DFT results

When a sheet of InGa2Te3 is calculated with HSE03, the CBM depth below vacuum is 3.6 eV.

When Nb2Se3 (P2_1/m) is calculated with DFT-PBE, the atomic volume is 21 Å³ per atom. In experiments on Nb2Se3 (P21/m), the volume is 20.02 Å³/atom (diffraction).

When AgP2 (P2_1/c) is calculated with DFT-PBE, the calculated width of the largest electronic gap close to E_F is 0.657 eV and the calculated E_gap (HOMO-LUMO) is 0.657 eV.

We ran DFT-PBE on Ge_P in GaAlPSb (I2_12_12_1) (Ge doping level: 25%) and found that its cell length a is 5.844 Å, its length of lattice vector b is 5.842 Å, its lattice constant c is 12.00 Å, its mean dopant-site bond length (CN = 4) is 2.485 Å and its per-atom volume change ΔV/V_0 is 1.672 %.

When the rutile WO2 (110) surface (P4_2/mnm) (thickness t = 7.0 Å) is calculated with DFT-PBEsol, the surface formation energy is 1.6 J/m².

We ran SevenNet-0 (machine-learned potential) on SnSiO4 (Pmn2_1) and found that its atomic volume is 10 Å³ per atom.

When InTe (C2/m) is calculated with SevenNet-0 (machine-learned potential) (remark: doubtful: it relaxed to a cell whose proportions differ from the given one's by over 8%), the E_f is -0.3 eV atom⁻¹. Experimentally, InTe (I4/mcm) has a formation enthalpy of -17.2 kcal/mol (298 K).

When CuGaAl4O8 (F-43m) is calculated with DFT-r2SCAN, the density of states N(E) averaged over approximately E_F ± 0.4 eV is 0.037 states/eV per atom.

When the MgZr2TiBi2 (100) surface (Immm) (thickness t = 4.2 Å) is calculated with DFT-PBE, the average nearest-neighbor distance is 2.963 Å, the slab thickness between the outermost nuclei is 2.874 Å and the separation of the closest pair of atoms is 2.922 Å.

When the InGaAlAs3 (11-20) surface (P3m1) (thickness t = 8.3 Å) is calculated with HSE06@PBE, the calculated electronic band gap is 1.8 eV.

When the (001) surface of YNbO4 (P21) (15.8 Å film) is calculated with MACE-MPA-0+D3(BJ) (machine-learned potential), the surface formation energy is 2.1 J/m².

When a sheet of ScCl3 is calculated with DFT-HSE06, the calculated width of the largest electronic gap close to E_F is 5.511 eV and the calculated E_gap (HOMO-LUMO) is 5.511 eV.

We ran DFT-PBEsol on the PtIr (11-20) surface (R-3m) (thickness t = 9.6 Å) and found that its surface formation energy is 2.7 J/m².

When Zr_Y in cubic elpasolite Cs2NaYF6 (1 out of 4) is calculated with DFT-r2SCAN, the net magnetic moment of the simulation cell (spin only) is 0.999 μB and the largest single-site spin moment (m_max) is 0.750 μB.

When Sn substituting for Al (site 2 of 2) in In2AlN3 (P3m1) (1 in 6) is calculated with PET-OMat-S (machine-learned potential), the ΔE_sub is 2.9 eV.

We ran DFT-PBEsol on neutral V_As (site 2 of 2) in Al6SbAs5 (P31m) (supercell of 36 atoms) and found that its avg. 1NN radial relaxation around the defect (+ outward, − inward) is -0.284 Å and its maximum host-atom displacement Δr_max is 0.385 Å.